Computed values

- Na2LiAuTe2 (C2/c): r2SCAN+rVV10 largest Brillouin scattering figure of merit n⁷p²/ρv 3106.3 10⁻⁹ m² s/kg, mean refractive index change per unit pressure 40.12 10⁻³ per GPa, stress-optical constant C_max 59 per TPa, maximum acousto-optic figure of merit M_2 for longitudinal waves 160.98 10⁻¹⁵ s³/kg
- LiBa4N2F3 (C2/m): HSE06 calculated minimum direct band gap 2.44 eV
- HgInAlS4 (I-4): r2SCAN net spin moment 0.00 μ_B/atom
- HfGeTe (P4/nmm): r2SCAN+D4 plasmonic quality factor −ε_1/ε_2 at 633 nm 0.00, reflectivity at 633 nm 43 %, flat-surface absorptance averaged over the solar spectrum 51 %, daylight transmittance at a film thickness of 10 nm 27 %
- Sc2Mg3Cd3 (P-4m2): r2SCAN ΔH_f -0.22 eV atom⁻¹
- MgSiS4 (C2/m): r2SCAN+rVV10 ΔH_f -0.83 eV atom⁻¹
- beta-Eu2SiO4: r2SCAN net spin moment 2.00 μ_B/atom [expt.: Eu2SiO4 (orthorhombic, Pnma): saturation moment per atom = 1.86 μB (single crystal, 0 K)]
- delta-AuSn (P63/mmc): isotropic Eliashberg theory in PBEsol superconducting critical temperature T_c from the isotropic Eliashberg equations 0.4 K [expt.: superconducting temperature = 1.25 K (B8_1)]
- Li4NH (I41/a): HSE06 calculated minimum direct band gap 3.39 eV
- SrPtIn2 (Cmcm): r2SCAN transparency bandwidth above the lowest plasmon energy 8.51 eV, width of the energy window where the principal components of Re ε differ in sign 0.00 eV, chroma in the L*a*b* color space 4, CIE L* 76, color coordinate a* 2, b* -4
- Li5Ga4 (P-3m1): r2SCAN 300 K resistivity of 8-nm-wide square nanowires calculated with the r²SCAN functional 34.3 uOhm cm
- Pr(OH)3 (P63/m): r2SCAN largest Brillouin scattering figure of merit n⁷p²/ρv 59.3 10⁻⁹ m² s/kg, mean refractive index change per unit pressure 5.94 10⁻³ per GPa, maximum acousto-optic figure of merit M_2 for longitudinal waves 2.44 10⁻¹⁵ s³/kg
- CaY2Te3 (P63/mmc): r2SCAN+rVV10 volume 29.9 Å³/atom
- Ca4GeS5 (I4/mmm): r2SCAN with spin-orbit coupling VB-edge spin splitting Δ_v from r2SCAN 0.000 meV, Rashba spin-orbit coupling strength at the top of the valence band in r2SCAN 0.00 eV Å, spin splitting at the bottom of the conduction band with the r2SCAN meta-GGA 0.000 meV, CBM Rashba splitting parameter calculated with r²SCAN 0.00 eV Å, valley splitting at the valence band maximum (r2SCAN) 0.000 meV
- AgCd2NbF6 (P-31m): r2SCAN transparency bandwidth above the lowest plasmon energy 1.11 eV, width of the energy window where the principal components of Re ε differ in sign 2.77 eV, chroma in the L*a*b* color space 3, CIE L* 83, color coordinate a* 0.00, b* 3
- Mg2AsBr (I-42d): HSE06+D3 volume 27.1 Å³/atom
- SrZnCl4 (I41/a): HSE06, on the structure from r2SCAN+rVV10, of the electrons alone, at long wavelengths HSE06-calculated refractive-index anisotropy Δn 0.018, refractive index from the HSE06 hybrid functional 1.721
- RbAgTa2O6 (Fm-3m): r2SCAN calculated density 8.48 g/cm3, atomisation energy per atom 6.18 eV atom⁻¹
- NiHfS2Br2 (R-3m): r2SCAN+rVV10 (remark: the magnetic order is undecided) maximum on-site magnetic moment 1.53 μ_B, J_s 0.17 T, energetic preference for ferromagnetism over the lowest-lying alternative ordering 0.0 meV per magnetic atom
- SrZnGeO4 (I-4): r2SCAN static ε_r 9.2
- SrZnSb2 (Pnma): r2SCAN+rVV10 calculated density 5.97 g/cm3, energy relative to competing phases -13 meV atom⁻¹, atomisation energy per atom 3.00 eV atom⁻¹, electronic density of states at the Fermi level N(E_F) 0.05 per eV per atom
- Ca2HgN (Cmcm): r2SCAN ΔH_f -0.83 eV atom⁻¹
- SrPb(CO3)2 (Cm): HSE06 calculated energy band gap 5.40 eV
- CuNbO3 (C2/m): r2SCAN+rVV10 ΔH_f -2.16 eV atom⁻¹
- CoMoN2 (P63/mmc): r2SCAN net spin moment 0.00 μ_B/atom
- MgSnN2 (R-3m): HSE06 volume 11.1 Å³/atom
- Pb3LaO4Cl (I4mm): r2SCAN high-frequency dielectric constant ε_∞ (r2SCAN) 5.24
- InSn2Cl5 (P21/c): r2SCAN+rVV10 volume 27.3 Å³/atom
- La3GaO6 (Cmc21): r2SCAN high-frequency dielectric constant ε_∞ (r2SCAN) 4.03
- RbAsTe2 (R-3m), temperature: 300: PET-OMAD, anharmonic (SCPH) (on a structure that the potential relaxed and DFT didn't) static frequency of the softest supercell mode at 300 K from SCPH with an MLIP 25 cm^-1, static frequency of the softest cell-doubling mode at 300 K (SCPH, machine-learned potential) 25 cm^-1, static-limit frequency of the softest q = 0 optical phonon (if polar) at 300 K from SCPH with a machine-learned force field 54 cm^-1, lattice anharmonicity σ from SCPH calculations at 300 K with a machine-learned force field 0.42, vibrational free energy at 300 K from SCPH with a machine-learned potential -75.8 meV atom⁻¹, onset temperature of phonon stability (SCPH, ML potential) 0.0 K
- Na24BeTe7F12 (P-43m): r2SCAN net spin moment 0.00 μ_B/atom
- cubic Sc2O3 (Ia-3): r2SCAN+rVV10 volume 11.8 Å³/atom [expt.: volume = 11.80 Å³/atom (diffraction)]